Simulation summary

Compound	Symmetry	System	Method	Remark	Theoretical band gap [eV]	measured
β-GaS	P63/mmc	+2.25% uniaxial strain along [0001]	DFT (LDA)	-	1.6	unstrained GaS (P63/mmc): band gap = 2.5 eV
wolframite-type GaTaO4	P2/c	-	DD-RSH-CAM	-	6.4	band gap = 4.61 eV (powder, diffuse reflectance)
zinc-blende AlN	-	+4.5% axial strain along [001] at fixed cross-section	DFT-HSE06	-	4.4	unstrained AlN (zinc blende, F-43m): band gap = 5.34 eV (indirect)
L12 Pt3Al	-	(001)-plane biaxial strain: -3.6%, cell clamped out of plane	DFT-r2SCAN	-	0.0	-
Rb2PdAsP	#11	biaxially strained by -2.4% in the (001) plane	DFT-r2SCAN	-	1.0	-
CdTiTeO6	#149	-	DFT-HSE06	-	3.9	-
Hf5Cd	#123	+2% axial strain along [100] at fixed cross-section	DFT-HSE06	-	0.0	-
3R-InSe	-	-	evGW@r2SCAN	-	1.5	band gap = 1.25 eV (γ, single crystal, 298 K, PL peak energy, exfoliated multilayer flake about 20 nm thick, photoluminescence)
AgInCl4	#82	under 6 GPa	DFT-HSE06	doubtful: it relaxed to a cell whose proportions differ from the given one's by over 8%	3.7	-
scheelite-type YVO4	-	uniaxially strained by -1% along [001]	DFT-HSE06	-	4.4	unstrained YVO4 (I41/amd): band gap = 3.8 eV
AgCuAl2O4	#187	biaxially strained by -3.6% in the (0001) plane	DFT-HSE06	-	2.4	-
In2BSb3	P3m1	-	r2SCAN+SOC	-	0.0	-
ordered GaTe0.5S0.5	#186	biaxially strained by +2.4% in the (0001) plane	rVV10	-	0.5	-
RhP	#194	-	HISS	-	0.0	RhP (phase not stated): band gap = 0 eV (a metal, no gap)
full-Heusler TiRu2Sn	-	-	rSCAN	doubtful: the gap is so narrow that the bands may be crossed or inverted	0.1	-
Zr3WN4	#25	-	DFT-HSE06	-	0.0	-
Ca2LaNbO6	#12	-	HISS	-	5.2	-
Mn2ZnGaGe2	Cmcm	-	OFR2	-	0.0	-
NbIr	#123	uniaxially strained by -1% along [100]	OFR2	-	0.0	unstrained NbIr (phase not stated): band gap = 0 eV (a metal, no gap)
SrMoO4	#11	-	DFT-HSE06	-	5.5	-
ordered Ga0.5Al0.5N	#123	uniaxially strained by +1.5% along [100]	DFT-PBEsol	-	1.0	-
Ga4NP2As	#25	-	optB88-vdW	-	0.0	-
MgPtPdSi	#216	-	DFT-HSE06	-	0.0	-
B3As2Bi	#156	keeping the B3As2Sb lattice	DFT-HSE06	-	0.7	-